Computed values

With RPBE, we obtain for interstitial C at the Σ27 35.4° asymmetric GB (1 -4 1)/(-11 -4 5) in fcc Ir (MLIP stability rank 105/148 (rank 1 most stable), solute coverage 1.06 atoms/nm²) (remark: not checked against measurements) an energy of segregation from the most favorable bulk Ir site (negative for exothermic segregation) of -0.50 eV. Calculations on an ordered monolayer of the thiol C6H6S (R-SH → RS* + ½ H2, R = phenyl) on pristine (110) facet of Nb (5.21 molecules/nm², 2 per cell) with optB88-vdW on rev-vdW-DF2 geometries (remark: not checked against measurements; noisy by about 0.05 eV) yield a work function Φ of the uncoated substrate of 4.71 eV. Calculations on gaseous GeHI2 (name: diiodogermyl radical) with binary-encounter-Bethe (BEB) theory on G0W0 levels//ωB97X-D3(BJ) (remark: not checked against measurements) yield a Maxwellian electron-impact ionization rate coefficient at Te = 2 eV of 9.3e-16 m³/s, a Maxwellian electron-impact ionization rate coefficient at Te = 3 eV of 6.4e-15 m³/s, a Maxwellian electron-impact ionization rate coefficient at Te = 5 eV of 3.5e-14 m³/s and a Maxwellian electron-impact ionization rate coefficient at Te = 10 eV of 1.4e-13 m³/s. Calculations on the recoil ejection of AlF from the surface of fluorinated α-Al2O3(0001), with 15.3 bridging F per nm², then modified (O replaced by 2 F: 2.2 per nm²) (AlF launched as a whole with 13.36 eV along the outward normal, its Al having 4 bonds to surface F and lying 1.34 Å below the outermost atom, 1.37 nm² surface cell, T = 0 K, single trajectory) with r2SCAN molecular dynamics yield a net potential-energy increase ΔEp after 77.43 fs of 8.79 eV, a net potential-energy increase ΔEp after 97.37 fs of 8.81 eV and a net potential-energy increase ΔEp after 118.1 fs of 9.08 eV. Calculations on a silicon atom occupying a zinc lattice site adjacent to a lithium atom occupying a zinc lattice site in B4 zinc oxide (charge +1, Cs symmetry, local vibrational mode: the 6th highest of 8 found about its light atoms, in a phonon gap) with r2SCAN meta-GGA (remark: its lab check passed, but had no case like this; further local modes may be missing) yield a ¹⁶O → ¹⁸O isotope shift of the harmonic frequency for an O atom 1.95 Å from the defect Li atom of -6.6 1/cm. With HSE06 on r2SCAN+rVV10 geometries, we obtain for ZrO2 (polar orthorhombic, No. 29) doped with Ga and V on 9.38% and 9.38% of the cation sites respectively (fully relaxed, single Zr26Ga3V3O64 SQS) (remark: not checked against measurements; the polar phase is strongly distorted) a calculated VBM–CBM gap (counting any defect levels) of 3.4 eV. With TASK on r2SCAN geometries, we obtain for crystalline BAs (F-43m) containing 6.25 Se_As impurities per hundred As sites (2.3×10²¹ cm⁻³) (neutral dopants arranged periodically, fixed undoped r2SCAN cell, without spin-orbit interaction) (remark: the same calculation in HSE06 missed its lab check) a calculated change in the gap between the host-like VBM and CBM on doping of -0.021 eV. Calculations on gaseous YCl3(AsH3) (name: (arsine)trichloroyttrium) with G0W0@ωB97X-D3(BJ)//ωB97X-D3(BJ) (remark: not checked against measurements) yield a vertical ionization energy from occupied level 1 (counted from the HOMO, degenerate levels as one) of 11.2 eV, a vertical ionization energy from occupied level 2 (counted from the HOMO, degenerate levels as one) of 11.5 eV, a vertical ionization energy from occupied level 3 (counted from the HOMO, degenerate levels as one) of 12.1 eV, a vertical ionization energy from occupied level 4 (counted from the HOMO, degenerate levels as one) of 12.2 eV, a vertical ionization energy from occupied level 5 (counted from the HOMO, degenerate levels as one) of 12.7 eV and a vertical ionization energy from occupied level 6 (counted from the HOMO, degenerate levels as one) of 14.9 eV. With LDA on r2SCAN+rVV10 geometries, we obtain for a free-standing (101) slab of tetragonal (P42/nmc) Hf0.5Zr0.5O2 with 6 cation layers (Miller indices referred to a 3.6 × 3.6 × 5.2 Å cell, alternating Hf and Zr planes, 2 H2O adsorbed per 45 Å² cell on each surface) (remark: not checked against measurements) a total energy referenced to the bulk monoclinic (P21/c) crystal and isolated H2O molecules at T = 0 K of 139.7 meV per cation. With rev-vdW-DF2//r2SCAN+rVV10, we obtain for OH on alpha-cristobalite SiO2(101) bearing 4.9 surface OCH3 groups per nm² (molecularly adsorbed at 0.61 per nm²) (remark: not checked against measurements; at best metastable, as a reacted form is lower in r2SCAN+rVV10) an E_slab+ads − E_slab − E_ads,free of -0.48 eV. Calculations on Sn_4 on W(110)-(2×1)-O (0.5 ML, threefold hollow sites) (lowest-lying isomer found, unreacted with the support) with r2SCAN+rVV10 (remark: this method missed its lab check; a larger cell may hold a lower, longer shape; the flat form isn't level) yield a binding energy per atom relative to isolated adatoms (positive = bound) of -0.07 eV, an E_detach (one atom to an isolated adatom) of -0.30 eV, a per-atom atomization energy of the supported cluster, to free atoms and the bare surface of 3.51 eV and a fragmentation energy, N → 2 + 2 atoms, both fragments adsorbed of -0.34 eV. With LC-ωPBE-D3(BJ)/SMD//B3LYP-D4, we obtain for the reaction of HF2⁻ with Ge(OGeH3)2(GeH3)-GeH3 in water breaking the Ge-Ge bond (cluster model of Ge under native GeOx) (3 additional explicit water molecules, 1 M etchant, direct pathway without adduct formation) (remark: this method missed its lab check; no saddle was found, so a constrained structure stands in for it) a relative Gibbs free energy of TS1 (Ge-F bond making, Ge-Ge bond breaking, 25 °C, separated reactants = 0) of 133.9 kJ/mol. Calculations on a Ga atom (bonded to 4 O; 3.54 Å from the defect) at an O vacancy holding two H (charge +2; as one H on metal and a hydroxyl; the missing O was bonded to 2 In and 2 Ga; nearest metals Ga at 1.9 Å, Ga at 2.4 Å, In at 2.5 Å, In at 3.0 Å and In at 3.4 Å) in In-Ga-Zn oxide (amorphous, 2:3:1 metal atomic ratio) with HSE06 on r2SCAN geometries (remark: such values missed their lab check; a learned potential made the glass) yield a ⁷¹Ga quadrupole coupling C_Q (eQV_zz/h) of -23.0 MHz. Calculations on outward diffusion of F at the Rh(110) surface (1.6 F atoms/nm², from its most stable site up to 2.15 Å deep to that on the surface) with BEEF-vdW on rescaled rev-vdW-DF2 geometries (remark: not checked against measurements; a host atom moved far off its site; the saddle leads to a state with a displaced host atom) yield a ZPE-uncorrected overall barrier of 0.31 eV. Calculations on gaseous GaCl2F with ωB97X-D3(BJ) yield a μ of 0.81 D. With r2SCAN+rVV10 on rescaled PBEsol geometries, we obtain for the [-12-10]-oriented step edge, as found on vicinal surfaces inclined toward (0001), on the (10-11) face of hexagonal cobalt (Co) [P63/mmc] (one-layer step derived from non-reconstructed vicinal (10-12), 5.5 Å terraces capped by a narrowly spaced plane pair, second most energetically favorable edge termination at the PBEsol level, its lowest-coordination site being Co with 7 nearest neighbors) (remark: this method missed its lab check; depends on the convention for the terraces' area, here their perpendicular projection) a step formation energy E_step per unit cell along the step of 278 meV and a step energy per unit length of 112.6 meV/Å. With r2SCAN meta-GGA, we obtain for a Ga atom (bonded to 5 O; 2.76 Å from the defect) at an O vacancy (charge 0; the missing O was bonded to 3 Ga; nearest metals Ga at 1.4 Å, Ga at 1.6 Å, Ga at 2.8 Å, Ga at 3.2 Å and Ga at 3.4 Å) in amorphous In-Ga oxide (In:Ga = 1:5) (remark: not checked against measurements; a learned potential made the glass; with the core hole its sign may differ) an initial-state Ga 1s core-level shift (CLS) from the mean Ga binding energy in the defect-free film of -0.09 eV and a defect-induced initial-state shift in the Ga 1s binding energy of the same atom of 0.19 eV. Calculations on an O atom (in C5HF6O2; bonded to C, and to Hf of the surface) of reacted hexafluoroacetylacetone (enol) (split into C5HF6O2 (on Hf) and H (on O)) on aminated m-HfO2(001) (3.8 μ-NH2 nm⁻², 3.8 μ-OH nm⁻²) (adsorption density 0.95 nm⁻²) with r2SCAN+rVV10 (remark: the surface is metastable, as it has a lower form; other products may be lower) yield an interatomic distance between bonded O and C atoms of 1.26 angstrom, an O–Hf bond length to the surface of 2.28 angstrom and a Δz above the uppermost heavy atom of the adsorbate-free surface of 0.9 angstrom. With r2SCAN meta-GGA, we obtain for an N dangling bond (backed by three Ga) with Se in place of the N near the interface of SiO2 on the polar faces of GaN (1.0 Å into the GaN from interface 2, the N face, (000-1), of GaN against SiO2) (remark: one site in one model; one charge is only metastable; the same calculation in HSE06 missed its lab check) an ε(+1/0) − E_VBM, GaN of -0.18 eV. With DFT-LDA, we obtain for polar orthorhombic (Pca21) Hf0.5Zr0.5O2 with N on 3.12% of the anion sites and compensating vacancies on 1.56% of the O sites (clamped to the polar phase's (111) plane at 0% biaxial strain, in its own lowest orientation, one quasi-random Hf16Zr16O61N2 cell) (remark: not checked against measurements) a calculated VBM–CBM gap (counting any defect levels) of 3.3 eV. With PBEsol ΔSCF on r2SCAN+rVV10 geometries, we obtain for a W atom (bonded to 4 N, and to 3 N of the surface) of intact adsorbed W(NtBu)2(NMe2)2 on bare β-Si3N4(0001) (coverage 0.67 per nm²) (remark: its lab check passed, but had no case like this; the surface is metastable, as it has a lower form; partly dissociated, with a bond stretched by over 18%; its calibration, in a metal, may not carry over; less sure, as electrons probably drifted into a level that the hole pulls down; less sure for a transition metal in a compound) a W 4f7/2 core ionization energy (relative to the vacuum level of the surface with no adsorbate, calibrated using one experimental peak) of 39.71 eV. Calculations on the aqueous cleavage of the Si-O bond of Si(OSiH3)(OH)2-OSiH3 (a cluster model of SiO2) by H3PO4 with H3O⁺ (3 further explicit waters, etchant at 1 mol/L, its parts already together, associative path) with r2SCAN-D4/SMD//B3LYP-D4 (remark: this method missed its lab check) yield a maximum Gibbs energy rise from the reactants or any minimum to a later transition state at 25 °C of 73.9 kJ/mol and a common logarithm of the transition-state theory (TST) rate per bond per second with 1 molar pre-associated etchant at 25 °C of -0.2. With harmonic transition-state theory on RPBE//rev-vdW-DF2, we obtain for the reaction Ru(C2H5)Cp(CO)2* + O* → Ru(cyclo[CCHCHCHCH])(C2H5)(CO)2* + OH* on Ru(10-11) (remark: a ligand is bound by another atom than usual; an adsorbate's ring lies on the surface, and has nearly left its metal) a log10 of the backward rate constant in site⁻¹ s⁻¹ at 300 °C and unit coverages of -3.1. Calculations on a magnesium atom occupying a gallium lattice site adjacent to a boron atom occupying a gallium lattice site in wurtzite gallium nitride [P63mc] (charge 0, spin 1/2, about C1 symmetry, nucleus: Ga with 4 N at 1.92 to 1.94 Å, 1.94 Å from the atom with the most spin) with DD-PBE0 on HSE06 geometries yield a CQ(⁶⁹Ga) of 12.1 MHz and a spin density integrated over the atom's Voronoi cell of -0.002 electrons. With r2SCAN meta-GGA, we obtain for an O atom (bonded to 2 In and 2 Zn; 3.62 Å from the defect) at an O vacancy with one H 4.1 Å away (charge -1; as H on metal; the missing O was bonded to 2 In and 2 Zn; the metals nearest to the vacant site are Zn at 1.6 Å, In at 1.8 Å, In at 2.5 Å, In at 3.1 Å and Zn at 3.3 Å) in amorphous indium zinc oxide with an atomic In:Zn ratio of 1:1 (remark: not checked against measurements; a learned potential made the glass; metals trap two of the electrons, and in HSE06 such forms are almost never as stable as charge +1; without the cell's charged background, about 0.2 eV higher per unit of positive charge; with the core hole its sign may differ) an initial-state O 1s core-level shift (CLS) from the mean O binding energy in the defect-free film of -0.10 eV and a defect-induced initial-state shift in the O 1s binding energy of the same atom of -0.03 eV. Calculations on an O vacancy defect near the interface of an amorphous SiO2 film with a β-Ga2O3(-201) substrate (5.8 Å deep in the a-SiO2 layer measured from interface 2, bonded to 2 Si) with HISS (remark: one site in one model; not converged with the cell's size; the same calculation in HSE06 missed its lab check) yield a U_eff (q = +1) of -1.50 eV. Calculations on a magnesium atom occupying a gallium lattice site adjacent to a carbon atom occupying an oxygen lattice site in β-gallium oxide [C2/m] (charge 0, spin 1/2, on the O site with 3 Ga at a mean 1.91 Å and the Ga site with 6 O at a mean 2.00 Å, about C1 symmetry, nucleus: Ga with 6 O at 1.89 to 2.09 Å, 4.47 Å from the atom with the most spin) with PBEsol on HSE06 geometries yield a CQ(⁶⁹Ga) of -10.3 MHz and a spin density integrated over the atom's Voronoi cell of 0.003 electrons. Calculations on a magnesium atom occupying an aluminum lattice site adjacent to a germanium atom occupying an aluminum lattice site in wurtzite aluminum nitride [P63mc] (charge 0, atom: N with 1 Ge at 1.83 Å, 2 Al at 1.88 to 1.89 Å and 1 Mg at 2.05 Å, 1.8 Å from the defect) with PBEsol ΔSCF on r2SCAN geometries (remark: such values missed their lab check) yield a change in nitrogen 1s binding energy from its perfect-crystal value of 0.18 eV. Calculations on an intermediate in the insertion TiCl4(g) + GeH2(g) → Ti(GeH2Cl)Cl3(g) (singlet spin state, has both the bonds the reaction breaks and those it forms, lies off the path) with ωB97X-D3(BJ) yield an entropy minus the summed entropies of the isolated reactants, all at 1 bar and 298 K of -152.6 J/(mol K), a Ti–H bond length (additional bond between the reactants) of 1.97 angstrom, a Mayer bond index of the additional Ti–H bond joining the two reactants of 0.32 and a Hirshfeld group charge Q of the atoms originating from the first reactant of -0.15 e. Calculations on the fluorine-on-oxygen substitutional defect in InGaZnO4 (amorphous) (mean of the values at the individual sites) with HISS + transition-state theory with r2SCAN prefactors (remark: a learned potential made the glass; not checked against measurements; a lower hop is often missed; one hop doesn't show how mobile it is) yield a log10 of the lowest-barrier hop rate per second, charge +1, F moving to another site, at 100 °C of -12.2, a log10 of the lowest-barrier hop rate per second, charge +1, F moving to another site, at 250 °C of -4.9 and a log10 of the lowest-barrier hop rate per second, charge +1, F moving to another site, at 400 °C of -0.8. With HSE06 hybrid DFT, we obtain for an interstitial carbon atom adjacent to a substitutional gold impurity in diamond cubic silicon (net magnetization 2 μB (q = +1), 1 μB (q = 0)) (remark: the same atoms are lower as another defect; the spin is unsure; such values missed their lab check) an emission linewidth at 0 K for electron capture by the +1 charge state of 0.12 eV. Experiment gives RhAl (Pm-3m) a formation enthalpy of -212.7 kJ/mol (powder, direct synthesis calorimetry). Calculations on cubic rhodium aluminide (RhAl) [Pm-3m] with RPBE on r2SCAN geometries yield an enthalpy of formation of -1.1 eV/atom.